First-principles data

| Compound | Space group | Case | Theory | Remark | net spin moment [μB per atom] | lab value |
|---|---|---|---|---|---|---|
| TiVO<sub>4</sub> | C222<sub>1</sub> | (110) surface plane, 13.8-Å-thick slab | DFT-r2SCAN | - | 0.17 | - |
| Ba2CoB2O6 | C2/m | (100) surface, 8.3 Å film | r²SCAN+rVV10 | not the ground state | 0.27 | - |
| Mn<sub>2</sub>As<sub>2</sub>O<sub>7</sub> | C2/m | (110) surface plane, 15.7-Å-thick slab | HLE17 | not the ground state | 0.91 | - |
| tetragonal KMnF<sub>3</sub> | I4/mcm | - | DFT-HSE06 | not the ground state | 1.00 | - |
| Co6Ni3Cu | Amm2 | (110) surface, 7.6 Å film | DFT-HSE06 | - | 1.48 | - |
| MoCo<sub>3</sub>Ni<sub>4</sub> | I4/mmm | (100) surface plane, 8.7-Å-thick slab | DFT-HSE06 | - | 1.21 | - |
| CoCuAl | P2<sub>1</sub>/m | (100) surface plane, 15.4-Å-thick slab | DFT (LDA) | - | 0.41 | - |
| MgV<sub>4</sub>S<sub>8</sub> | F-43m | - | HLE16 | - | 0.46 | - |
| FePd<sub>2</sub>Au | P4/mmm | (110) surface plane, 7.8-Å-thick slab | HSE12s | - | 0.99 | - |
| CrTe<sub>2</sub>I | C2/m | two-dimensional (2D) nanosheet, 1 monolayer | r²SCAN+D3(BJ) | - | 0.75 | - |
| NiPSe<sub>3</sub> | C2/m | two-dimensional (2D) nanosheet, 1 monolayer | GAM | not the ground state | 0.36 | - |
| ZrCo5NiSi6 | Cmm2 | - | DFT (LDA) | doubtful: the smearing may have much effect on the result | 0.00 | - |
| Ni8Al | I4/mmm | (001) surface, 5.2 Å film | DFT-HSE06 | doubtful: the run may have ended in a false, metastable or unconverged electronic or spin state | 0.74 | - |
| EuMoO4 | I41/a | (001) surface, 5.8 Å film | DFT-HSE06 | - | 1.17 | - |
| SrCuCl4 | I4/mcm | - | vdW-DF2 | - | 0.16 | - |
| Rb3TiCl6 | R-3 | - | r²SCAN+D3(BJ)-ATM | - | 0.10 | - |
| LiCe2O3H | Immm | (100) surface, 3.4 Å film | BEEF-vdW | - | 0.27 | - |
| Cs<sub>2</sub>MoOCl<sub>5</sub> | I4mm | (100) surface plane, 14.3-Å-thick slab | r²SCAN+D3(BJ) | - | 0.11 | - |
| Co<sub>8</sub>N | Fm-3m | (111) surface plane, 8.2-Å-thick slab | HISS | doubtful: the run may have ended in a false, metastable or unconverged electronic or spin state | 1.67 | - |
| VPd3 | - | (111) film, about 11 Å thick, with Pt for the outermost Pd | DFT-HSE06 | - | 0.47 | - |
| FeIr<sub>4</sub>Rh<sub>3</sub> | C2/m | (010) surface plane, 6.7-Å-thick slab | DFT-PBEsol | doubtful | 0.31 | - |
| FeGa<sub>2</sub>Al<sub>6</sub> | - | (10-10)-oriented film, thickness ≈ 12 Å, indices referred to the ordered cell, Tl substituted for the outermost Al | DFT-PBEsol | - | 0.04 | - |
| MnFeNiGa | F-43m | - | DFT-PBEsol | - | 1.00 | saturation moment per atom 0.8625 μB (5 K, SQUID magnetometry) |
| RhPtNiGa | F-43m | (110) surface plane, 8.4-Å-thick slab | DFT-PBEsol | - | 0.26 | - |
| NbCo<sub>3</sub> | - | (0001)-oriented film, ~14 Å thick | DFT-r2SCAN | - | 0.53 | - |
| TiInNi<sub>2</sub>O<sub>6</sub> | R3 | - | DFT-r2SCAN | - | 0.30 | - |
| Co3PdNi | Cmcm | - | DFT (LDA) | - | 1.18 | - |
| ZnVO<sub>3</sub> | Pnma | - | r²SCAN+D3(BJ) | - | 0.20 | - |
| Co<sub>3</sub>Cu | P4/mmm | (110) surface plane, 3.5-Å-thick slab | DFT-PBEsol | - | 1.35 | - |
| K<sub>2</sub>VBr<sub>6</sub> | Fm-3m | - | BEEF-vdW | - | 0.11 | - |
| MnFe<sub>3</sub>Co | Cmmm | (010) surface plane, 9.9-Å-thick slab | DFT-HSE06 | - | 2.76 | - |
| Ti<sub>3</sub>RhCo<sub>8</sub> | P2/m | - | r²SCAN+rVV10 | doubtful | 0.71 | - |